Simulation summary

| Crystal | Space group | Case | Method | Result | experiment |
|---|---|---|---|---|---|
| AgCuTl2S4 | I-42m | - | GGA-PBEsol | density 6.317 g/cm³; mean distance to the nearest neighbour 2.369 Å; lattice constant a 5.770 Å; lattice constant c 11.19 Å; mean distance from the Tl site to its 4 nearest neighbours 2.580 Å | - |
| CdPdNiIn | F-43m, no. 216 | - | r²SCAN | density 10.11 g/cm³; mean distance to the nearest neighbour 2.756 Å; lattice constant a 6.365 Å; mean distance from the Cd site to its 8 nearest neighbours 2.756 Å | - |
| ZnO | F-43m, no. 216 | -0.8% (110) biaxial strain | r²SCAN | density 5.733 g/cm³; mean distance to the nearest neighbour 1.970 Å; shortest distance from Zn to its first shell of neighbours 1.970 Å; longest distance from Zn to its first shell of neighbours 1.972 Å; strain normal to the (110) plane 0.788 % | unstrained ZnO (P63mc): density = 5.6 g/cm³ (pigment) |
| PtPd5 | P-6m2, no. 187 | - | r²SCAN | density 13.38 g/cm³; mean distance to the nearest neighbour 2.739 Å; lattice constant a 2.739 Å; lattice constant c 13.90 Å; mean distance from the Pd site to its 12 nearest neighbours 2.770 Å | - |
| InAlGa2P3As | Pm, no. 6 | - | HSE | density 4.178 g/cm³; mean distance to the nearest neighbour 2.397 Å; lattice constant a 6.891 Å; lattice constant b 3.978 Å; lattice constant c 6.903 Å; β of the conventional cell 109.4 ° | - |
| TaWMo4 | P-3m1, no. 164 | - | r²SCAN | density 12.94 g/cm³; mean distance to the nearest neighbour 2.743 Å; lattice constant a 4.489 Å; lattice constant c 5.506 Å; mean distance from the W site to its 8 nearest neighbours 2.753 Å | - |
| TiPtSi | P-62m | - | r²SCAN | density 10.11 g/cm³; mean distance to the nearest neighbour 2.493 Å; lattice constant a 6.387 Å; lattice constant c 3.778 Å; shortest distance from Pt to another atom 2.395 Å | - |
| Sn2Cd2SeTe3 | Pm, no. 6 | - | r²SCAN | density 5.644 g/cm³; mean distance to the nearest neighbour 2.822 Å; lattice constant a 7.640 Å; lattice constant b 4.419 Å; lattice constant c 8.443 Å; β of the conventional cell 107.5 ° | - |
| RuCuAl | P-3m1 | - | r²SCAN | density 8.267 g/cm³; mean distance to the nearest neighbour 2.507 Å; lattice constant a 4.205 Å; lattice constant c 5.026 Å; mean distance from the Ru site to its 14 nearest neighbours 2.726 Å | - |
| MgZn2CdSTe3 | Pm, no. 6 | - | HSE | density 4.872 g/cm³; mean distance to the nearest neighbour 2.548 Å; lattice constant a 7.515 Å; lattice constant b 4.353 Å; lattice constant c 7.530 Å; β of the conventional cell 109.2 ° | - |
| TaTi2Mo3 | P4/mmm, no. 123 | - | r²SCAN | density 9.732 g/cm³; mean distance to the nearest neighbour 2.748 Å; lattice constant a 3.187 Å; lattice constant c 9.482 Å; mean distance from the Ti site to its 8 nearest neighbours 2.747 Å | - |
| NbHfTaC3 | Imm2, no. 44 | - | r²SCAN | density 11.69 g/cm³; mean distance to the nearest neighbour 2.248 Å; lattice constant a 3.196 Å; lattice constant b 4.524 Å; lattice constant c 9.594 Å; mean distance from the Nb site to its 6 nearest neighbours 2.263 Å | - |
| Ta2VMo | Fm-3m, no. 225 | - | r²SCAN | density 13.02 g/cm³; mean distance to the nearest neighbour 2.762 Å; lattice constant a 6.378 Å; mean distance from the Ta site to its 8 nearest neighbours 2.762 Å | - |
| Sc6Sb2PS3 | C2/m, no. 12 | - | r²SCAN | density 4.337 g/cm³; mean distance to the nearest neighbour 2.664 Å; lattice constant a 6.716 Å; lattice constant b 11.60 Å; lattice constant c 6.682 Å; β of the conventional cell 109.6 ° | - |
| ZrAuGa2 | P4/mmm, no. 123 | - | r²SCAN | density 10.17 g/cm³; mean distance to the nearest neighbour 2.887 Å; lattice constant a 4.194 Å; lattice constant c 3.969 Å; mean distance from the Ga site to its 12 nearest neighbours 2.913 Å | - |
| Sc4Ir2Cu | R-3m, no. 166 | - | r²SCAN | density 7.990 g/cm³; mean distance to the nearest neighbour 2.742 Å; lattice constant a 4.538 Å; lattice constant c 21.95 Å; mean distance from the Cu site to its 14 nearest neighbours 2.959 Å | - |
| Ca2ZnO3 | Cc, no. 9 | - | r²SCAN | density 3.493 g/cm³; mean distance to the nearest neighbour 2.070 Å; lattice constant a 6.072 Å; lattice constant b 10.56 Å; lattice constant c 6.044 Å; β of the conventional cell 108.3 ° | - |
| WMoPtNi | Pmmm, no. 47 | - | r²SCAN | density 15.63 g/cm³; mean distance to the nearest neighbour 2.646 Å; lattice constant a 3.728 Å; lattice constant b 3.758 Å; lattice constant c 4.046 Å; mean distance from the W site to its 12 nearest neighbours 2.719 Å | - |
| Li6NBr3 | P-3m1, no. 164 | - | HSE | density 3.032 g/cm³; mean distance to the nearest neighbour 2.341 Å; lattice constant a 3.763 Å; lattice constant c 13.19 Å; mean distance from the Br site to its 6 nearest neighbours 2.680 Å | - |
| Cu2CdPbS2Se2 | Fmm2 | - | r²SCAN | density 5.861 g/cm³; mean distance to the nearest neighbour 2.403 Å; lattice constant a 8.129 Å; lattice constant b 8.174 Å; lattice constant c 11.41 Å; mean distance from the Pb site to its 4 nearest neighbours 2.659 Å | - |
| V2MoP3 | R32, no. 155 | - | r²SCAN | density 5.881 g/cm³; mean distance to the nearest neighbour 2.397 Å; lattice constant a 5.490 Å; lattice constant c 9.435 Å; mean distance from Mo to its 6 nearest neighbours 2.429 Å; mean distance from V to its 6 nearest neighbours 2.405 Å | - |
| MgY3O | Pm-3m | - | GGA-PBEsol | density 4.675 g/cm³; mean distance to the nearest neighbour 2.587 Å; lattice constant a 4.778 Å; mean distance from the Y site to its 2 nearest neighbours 2.389 Å | - |
| Ti2CCl2 | P-3m1 | - | rVV10 | density 3.765 g/cm³; mean distance to the nearest neighbour 2.312 Å; lattice constant a 3.247 Å; lattice constant c 8.630 Å; mean distance from the Ti site to its 6 nearest neighbours 2.348 Å | a = 3.228, c = 8.697 Å (powder XRD) |
| HgMg4S2Te3 | R3m | - | r²SCAN | density 4.207 g/cm³; mean distance to the nearest neighbour 2.601 Å; lattice constant a 4.360 Å; lattice constant c 53.57 Å; mean distance from the Mg site to its 4 nearest neighbours 2.654 Å | - |
| Ga2Al3As4Bi | R3m | - | r²SCAN | density 4.933 g/cm³; mean distance to the nearest neighbour 2.481 Å; lattice constant a 4.104 Å; lattice constant c 50.48 Å; mean distance from the Bi site to its 4 nearest neighbours 2.657 Å | - |
| pseudocubic Si3P4 | P-43m, no. 215 | -0.75% (110) biaxial strain | r²SCAN | density 2.674 g/cm³; mean distance to the nearest neighbour 2.262 Å; shortest distance from Si to its first shell of neighbours 2.261 Å; longest distance from Si to its first shell of neighbours 2.270 Å; strain normal to the (110) plane 0.302 % | - |
| CoO | Cmc21 | - | GGA-PBEsol | density 5.938 g/cm³; mean distance to the nearest neighbour 1.886 Å; lattice constant a 3.106 Å; lattice constant b 5.090 Å; lattice constant c 5.302 Å; mean distance from the Co site to its 4 nearest neighbours 1.902 Å | CoO (rock salt, Fm-3m): density = 6.438 g/cm³ (299 K, X-ray density) |
| GaAl2N3 | Immm, no. 71 | - | r²SCAN | density 5.315 g/cm³; mean distance to the nearest neighbour 2.025 Å; lattice constant a 2.900 Å; lattice constant b 4.102 Å; lattice constant c 8.706 Å; mean distance from the N site to its 6 nearest neighbours 2.051 Å | - |
| Cu2InN | R-3m | - | r²SCAN | density 7.869 g/cm³; mean distance to the nearest neighbour 2.253 Å; lattice constant a 3.155 Å; lattice constant c 18.80 Å; mean distance from the Cu site to its 3 nearest neighbours 2.059 Å | - |
| Ag5Pt | Cmmm | - | r²SCAN | density 12.08 g/cm³; mean distance to the nearest neighbour 2.854 Å; lattice constant a 4.092 Å; lattice constant b 12.15 Å; lattice constant c 4.063 Å; mean distance from the Ag site to its 12 nearest neighbours 2.878 Å | - |
| Ta2VN3 | P6_3/mmc, no. 194 | - | r²SCAN | density 12.49 g/cm³; mean distance to the nearest neighbour 2.159 Å; lattice constant a 2.868 Å; lattice constant c 16.98 Å; mean distance from the V site to its 6 nearest neighbours 2.102 Å | - |
| Ba2CuSe3 | Immm | - | r²SCAN | density 5.249 g/cm³; mean distance to the nearest neighbour 2.708 Å; lattice constant a 4.498 Å; lattice constant b 5.041 Å; lattice constant c 16.05 Å; mean distance from the Se site to its first shell of neighbours 2.469 Å | - |